Calculated properties

compound  symmetry  system  method  computed widest gap in the density of states around E$_F$ [eV]  computed highest occupied to lowest unoccupied eigenvalue gap [eV]  expt.
SiCO$_4$  C222$_1$, no. 20  B atom occupying a C lattice site (B$_\text{C}$), 1 in 4  r²SCAN  7.016  0.022  -
ordered Cd$_{0.5}$Zn$_{0.5}$Te  P3m1, no. 156  -  r2SCANh  1.730  1.730  -
ordered WS$_{1.5}$Se$_{0.5}$  P3m1, no. 156  -  optB88-vdW  0.916  0.916  -
CaCuF4  I4/mcm  -  PBE  3.085  1.136  -
Zn$_3$Se$_2$S  Imm2, no. 44  Sb atom occupying a Se lattice site (Sb$_\text{Se}$), 10% Sb  RPBE  1.155  0.000  -
Al$_2$ZnO$_4$ spinel  Fd$\bar{3}$m, no. 227  neutral vacancy on the Zn sublattice (V$_\text{Zn}$), 28-atom cell  LAK  4.584  0.000  -
MgAg6Cl8  I4/mmm  Se substituting for Cl (6-fold site), 1 in 16  GFN1-xTB (tight binding)  1.395  0.000  -
rutile-type ZrO$_2$  -  -  HSE06@PBE  5.506  5.506  ZrO2 (P21/c): band gap 5.5 eV
tetragonal rutile SnO$_2$  -  -  PBE0@PBE  3.486  3.486  band gap 3.6 eV (n-type)
rhombohedral TiBaO$_3$  -  Sb atom occupying a Ti lattice site (Sb$_\text{Ti}$), 1 in 7  PBEsol  2.254  0.000  TiBaO3 (P4mm): band gap 3.3 eV (n-type)
GeSiO4  I-4  Al substituting for Si, 1 in 5  rSCAN  4.670  0.000  -
AlYO$_3$  R3, no. 146  neutral Al-on-Y antisite defect (Al$_\text{Y}$) (site 1 of 2), 40-atom cell  PBE  3.925  3.925  -